DFT results

Zn6HgSe3Te4 (space group R3m) by HSE → calculated smallest direct gap 0.616 eV, hole mass (harmonic mean over directions) 0.286 m_e
Cd3Zn4S6Se (space group R3m) by HSE → calculated smallest direct gap 2.245 eV
Fr2K2OI2 (space group I4/mmm) by HSE → calculated smallest direct gap 2.330 eV
MgTe (space group P-3m1) by evGW0@PBEsol → calculated smallest direct gap 3.276 eV; vs measured: MgTe (F-43m): band gap 3.6 eV
SrIn2P2 (space group R-3m) by HSE → calculated smallest direct gap 0.854 eV
LiTlCl2 (space group Cmcm), +3% biaxial strain in the (010) plane by HSE → calculated smallest direct gap 4.784 eV
LiBSnO4 (space group I-4) by DD-RSH-CAM → calculated smallest direct gap 6.943 eV
GeTiO4 (space group Pmmm), on the lattice of GeSiO4 by r²SCAN → calculated smallest direct gap 2.258 eV
LiAgSe (space group F-43m) by SCAN0 → calculated smallest direct gap 1.749 eV
Mg2SSe (space group I41/amd), at 2 GPa by HSE → calculated smallest direct gap 3.266 eV
4H-SnS2, +3.6% shear strain between [0001] and [1-100] by evGW0@r2SCAN → calculated smallest direct gap 2.894 eV; vs measured: unstrained SnS2 (CdI2 type, P-3m1): smallest direct gap 2.88 eV (single crystal, forbidden direct transitions, optical absorption)
InBiO4 (space group P2/c), +3% biaxial strain in the (001) plane by M11 (remark: doubtful) → calculated smallest direct gap 6.138 eV